| formula | space group | case | experiment | functional | remark | average volume per atom [Å^3/atom] |
|---|---|---|---|---|---|---|
| B20 AlPt | P2$_{1}$3 | - | - | PET-OMat-S (machine-learned potential) | - | 14.8 |
| CuMo$_{3}$ | Immm | - | - | EAM (force field) | doubtful: it relaxed to a cell whose proportions differ from the given one's by over 8% | 15.2 |
| tetragonal double perovskite barium yttrium tantalate | - | - | - | DFT-PBEsol | - | 14.8 |
| sinoite (disilicon dinitride oxide) | - | +3% (001) biaxial strain | unstrained Si2N2O (Cmc21): volume = 11.76 Å³/atom (diffraction) | PET-OMAD-S (machine-learned potential) | - | 12.6 |
| ordered Sr$_{0.75}$Ca$_{0.25}$O | Pm$\bar{3}$m | - | - | DFT-r2SCAN | - | 16.4 |
| InAu$_{2}$ | I4/mmm | - | - | DFT-PBEsol | - | 18.8 |
| ordered Mg$_{0.2}$Hg$_{0.8}$Se$_{0.2}$Te$_{0.8}$ | R3m | - | - | GAM | - | 37.3 |
| HgCdS2 | Cm | - | - | r2SCAN0 | - | 25.3 |
| Pd$_{2}$LaMgGe | I$\bar{4}$m2 | - | - | DFT-PBEsol | - | 19.9 |
| Al3GaSe6 | Cm | - | - | DFT-HSE06 | - | 28.0 |
| HfO2 | P42/nmc | - | HfO2 (P21/c): volume = 11.53 Å³/atom (diffraction) | PET-MAD-S 1.6 (machine-learned potential) | - | 11.1 |
| SnCaSr | Pnma | - | volume = 35.12 Å³/atom (diffraction) | DFT-r2SCAN | - | 35.0 |
| Lu$_{2}$Se$_{3}$ (lutetium(III) selenide) | R$\bar{3}$c | - | - | MACE-MPA-0+D3(BJ) (machine-learned potential) | - | 26.3 |
| CoSr$_{2}$O$_{2}$Cl$_{2}$ | I4/mmm | - | - | BLYP | - | 19.4 |
| MgPt$_{3}$ | Pm$\bar{3}$m | - | MgPt3 (P4/mmm): volume = 14.00 Å³/atom (diffraction) | r2SCAN+rVV10 | - | 15.1 |
| Ca$_{2}$LiAsO | P4/mmm | - | - | MACE-MPA-0 (machine-learned potential) | - | 18.3 |
| NbZrP$_{2}$ | R3m | - | - | optPBE-vdW | - | 17.6 |
| ordered Hg$_{0.25}$Mg$_{0.5}$Zn$_{0.25}$Se$_{0.25}$Te$_{0.75}$ | Amm2 | - | - | MACE-MPA-0 (machine-learned potential) | - | 32.2 |
| AgNaF$_{6}$ | R$\bar{3}$ | +2% uniaxial deformation along [1$\bar{1}$00] | - | DFT (LDA) | - | 12.4 |
| ordered Cd$_{0.25}$Zn$_{0.75}$Se$_{0.5}$Te$_{0.5}$ | Cm | +3.6% (001) biaxial strain | - | DFT-HSE06 | - | 28.5 |
| In$_{3}$ScCd$_{2}$O$_{8}$ | R$\bar{3}$m | - | - | DFT (LDA) | - | 13.3 |
| ZrLiSe$_{2}$ | P$\bar{3}$m1 | - | - | TM | - | 19.5 |
| ordered HfZrGe$_{0.5}$Si$_{0.5}$ | C2 | - | - | rev-vdW-DF2 | - | 19.3 |
| GaLuRb$_{2}$Br$_{3}$Cl$_{3}$ | P1 | - | - | DFT-PBEsol | - | 32.6 |